Q: What does DFT-LDA give for MgS₃Zn₂ (space group I4̄m2, No. 119)?
A: The theoretical E_g (direct) is 2.282 eV.

Task: estimate the DFT (PBE) result for antifluorite Mg₂Sn (space group Fm3̄m, No. 225) (remark: doubtful: differences from other cells or methods may come from unequal k-meshes, smearings or other settings).
Answer: longitudinal sound velocity v_l (polycrystalline) 4.716 km/s, isotropic aggregate V_S 2.801 km/s and Debye temperature from elastic constants 310.8 K
Measurements on it find a Debye temperature of 340 K (from elastic constants, from measured elastic constants).

Q: What does DFT (PBEsol) give for ZrTe (space group P-6m2) (+2.4% uniaxial strain along [0001], other dimensions held)?
A: The theoretical band-gap energy is 0.00 eV.

Q: What does r2SCAN+D3(BJ) give for B₂NP (space group Cm, No. 8) (+0.75% uniaxial strain along [010])?
A: The longest N bond length in the first coordination shell is 1.547 Å and the mean transverse normal strain is -0.103 %.

Task: estimate the DFT (PBEsol) result for CdTe (at 2 GPa).
Answer: mean phonon thermal conductivity κ_ph at a temperature of 300 K 4.529 W/(m K) and directionally averaged lattice thermal conductivity at room temperature without isotope scattering 4.627 W/(m K)
When CdTe (F-43m) at ambient pressure is measured, the thermal conductivity is 0.06 W/(cm K) (298 K, approximate value).

Q: What does PET-OMAD-S (machine-learned potential) give for 6H-CSi (space group P6₃mc, No. 186) (remark: without LO-TO splitting)?
A: The ω_max(Γ) is 910 cm^-1.
When CSi (3-layer polytype, F-43m) is measured, the highest zone-centre phonon is 795 cm⁻¹ (Raman).

Task: estimate the DFT (PBE) result for K₂Te (space group Fm3̄m, No. 225) (-2% biaxial strain in the (001) plane).
Answer: average volume per atom 45.4 Å³ per atom
Measurements on unstrained K2Te (Fm-3m) find a volume of 45.15 Å³/atom (diffraction).

Task: estimate the PET-OMat-S (machine-learned potential) result for CNTiV (space group P3m1, No. 156).
Answer: bulk modulus K 274 GPa